DFT results

Q: What does PET-MAD-S 1.6 (machine-learned potential) give for Rb2Mg2SbBi in P4mm, tetragonal (under uniaxial strain of -2% in the [001] direction) (remark: without LO-TO splitting)?
A: The top zone-centre optical mode is 257 cm⁻¹.

Task: estimate the PBE+D4 result for Ga3SbAs2 in P3m1.
Answer: atomic volume 24.9 Å³/atom

Q: What does DFT (r2SCAN) give for Sr2ZrTiO6 in P4mm?
A: The atomic volume is 13.2 Å³/atom.

Q: What does DFT-PBEsol give for Co3Sn2 in R-3m, rhombohedral?
A: The ρ_calc is 9.364 g cm⁻³, the average distance from each atom to its closest neighbor is 2.552 Å, the cell length a is 5.211 Å, the c-axis length is 18.74 Å and the mean distance between the cobalt site and the 11 closest atoms is 2.588 Å.

Task: estimate the DFT-PBEsol result for ZrTa3Si4 in Pmm2, orthorhombic.
Answer: E_form -0.37 eV per atom

Q: What does rSCAN give for Hf2Zr2NbN5 in I4/mmm (at 2.5 GPa)?
A: The density of states N(E) averaged over approximately E_F ± 0.2 eV is 0.296 states/eV per atom.

Task: estimate the DFT-PBE result for ordered Hf0.5Zr0.5GeO4 in I-4m2, tetragonal.
Answer: E_form -2.54 eV per atom

Task: estimate the WC result for Ta2W3C2N3 in Pm, monoclinic.
Answer: density of states N(E) averaged over approximately E_F ± 0.2 eV 0.192 states/eV per atom

Task: estimate the DFT-PBE result for Be4TeSe3 in P-43m.
Answer: reciprocal of the direction-averaged inverse hole effective mass 0.334 m0

Task: estimate the MACE-MPA-0 (machine-learned potential) result for Sr2TaSnO6 in P4/mmm, tetragonal.
Answer: atomic volume 14.1 Å³/atom

Q: What does DFT (r2SCAN) give for ordered InTe0.5Se0.5 in P4/mmm, tetragonal (at 1.5 gigapascals)?
A: The cell length a is 3.674 Å, the c-axis length is 7.524 Å, the ρ_calc is 7.132 g cm⁻³, the average distance from each atom to its closest neighbor is 3.169 Å, the shortest bond length from In to its first coordination sphere is 3.130 Å and the d_max from In to its first coordination shell is 3.674 Å.

Task: estimate the DFT (r2SCAN) result for ordered W0.5Mo0.5PAs in Cm, monoclinic.
Answer: atomic volume 15.9 Å³/atom

Q: What does PBE+D3(BJ)+SOC give for a sheet of InS (remark: without LO-TO splitting)?
A: The top zone-centre optical mode is 286 cm⁻¹.

Task: estimate the PET-OMAD-S (machine-learned potential) result for ZrMoN2 in P-6m2, hexagonal (-1% (0001) biaxial strain).
Answer: atomic volume 10.6 Å³/atom

Task: estimate the Stillinger-Weber (force field) result for ordered Cd0.5Hg0.5Se in P3m1, trigonal (+0.5% (0001) biaxial strain).
Answer: atomic volume 28.1 Å³/atom

Task: estimate the DFT-PBEsol result for W5GeSi2 in Ima2, orthorhombic (-1.2% (100) biaxial strain).
Answer: d_max from W to its first coordination shell 3.232 Å and out-of-plane strain ε_⊥ for the (100) orientation 1.161 %

Q: What does DFT-PBEsol give for ordered Mg0.125Zn0.875Te in Pm, monoclinic (under uniaxial strain of +0.8% in the [100] direction)?
A: The calculated E_gap is 1.24 eV.

Q: What does DFT-PBEsol give for ordered SrZr0.5Hf0.5O3 in P4mm, tetragonal?
A: The E_form is -3.40 eV per atom.

Task: estimate the DFT-PBEsol result for Pb3CGe2 in I-4m2.
Answer: density of states N(E) averaged over approximately E_F ± 0.2 eV 0.302 states/eV per atom

Task: estimate the PBE0@PBE result for CdSnSi2O7 in C2, monoclinic (+0.75% (001) biaxial strain).
Answer: calculated E_gap 4.99 eV

Task: estimate the PBE0 result for Ga3AsSb2 in Imm2 (+1.8% shear strain between [010] and [001]).
Answer: calculated minimum direct energy gap 1.334 eV

Q: What does DFT-PBE give for MoCrSe6 in Fm-3m, cubic?
A: The ρ_calc is 4.458 g cm⁻³, the average distance from each atom to its closest neighbor is 2.415 Å, the cell length a is 9.749 Å and the mean distance between the selenium site and the 2 closest atoms is 2.437 Å.

Q: What does DFT-PBE give for Li2PdH4 in I4/mmm?
A: The atomic volume is 9.6 Å³/atom.

Q: What does PET-OMAD-S (machine-learned potential) give for fluorite-type nickel disilicide?
A: The atomic volume is 13.1 Å³/atom.
As measured, NiSi2 (Fm-3m) has a volume of 13.17 Å³/atom (diffraction).